Calculated properties

Formula & Space group & System & Theory & Remark & Result & expt. \\
\hline
Ca2ZrTiO6 & Fm-3m, No. 225 & - & PBEsol & - & maximum zone-centre vibrational frequency of the computational cell 886.6 cm⁻¹ & - \\
Al2Cu & Cmcm, No. 63 & - & PBE+D3 & - & electronic DOS in a window of about ±0.2 eV centered on the Fermi energy 0.347 states/eV per atom & - \\
Cr3CoS4Br4 & Amm2, No. 38 & 2D form, 2L & rev-vdW-DF2 & - & ⟨dNN⟩ 2.369 Å; vertical height h between the lowest and highest atoms 13.59 Å; mean layer spacing 7.988 Å & - \\
CoP2 & P2_1/c, No. 14 & - & r²SCAN0 & - & theoretical minimum direct energy gap 1.712 eV & band gap = 0.34 eV (powder, temperature dependence of resistivity) \\
Na2ClBr & R-3m, No. 166 & neutral Cl_Br defect, 28 atoms/cell & LDA & - & theoretical largest energy gap near the Fermi level 4.239 eV; theoretical HOMO-LUMO energy gap ΔEHL 4.239 eV & - \\
MgAlInTiN4 & P3m1, No. 156 & - & PBEsol & - & isotropic aggregate VP 7.325 km s⁻¹; transverse acoustic velocity vT in polycrystalline form 3.644 km s⁻¹; θD from the mean sound velocity 531.6 K & - \\
(0001) dhcp Al surface & - & thickness t = 7.1 Å & SCAN & - & electronic DOS in a window of about ±0.2 eV centered on the Fermi energy 0.347 states/eV per atom & - \\
Sr2TiRuO6 & P4/mmm, No. 123 & N_O defect (next to 2 Ru), 16.7% N-doped & AM05 & - & electronic DOS in a window of about ±0.4 eV centered on the Fermi energy 0.282 states/eV per atom & - \\
Sc2In2AlN5 & Imm2, No. 44 & - & AM05 & - & electron effective mass m* 0.45 mₑ & - \\
Zn2NCl & P3m1 & sheet, 3 layers & PBEsol+D3 & doubtful & work function φ 3.32 eV & - \\
rhombohedral CrBr3 & - & - & LDA+U & - & highest spin moment of any atom 3.070 μ_B & ordered moment = 2.83 μB (rhombohedral BiI3 type, for Cr, polarized neutron diffraction) \\
3R-CaSi2 & - & Sb_Si defect, doped with 12.5% antimony and biaxially strained by -1.2% in the (0001) plane & r2SCAN & - & electronic DOS in a window of about ±0.4 eV centered on the Fermi energy 0.302 states/eV per atom & - \\
cubic Y2O3 & Ia-3 & neutral H interstitial, 40-atom cell & PBEsol & - & maximum host-atom displacement 0.307 Å & - \\
(11-20) ScYAlN3 surface & P3m1, No. 156 & thickness t = 9.5 Å & LDA & - & ionization energy 3.43 eV & - \\
(010) InGaSb2 surface & Cm, No. 8 & thickness t = 5.7 Å & PBEsol & - & surface energy σ 0.28 J/m2 & - \\
BaGa4Sn & P3m1 & (11-20) surface, 9.5 Å film & r2SCAN & - & electronic DOS in a window of about ±0.2 eV centered on the Fermi energy 0.389 states/eV per atom & - \\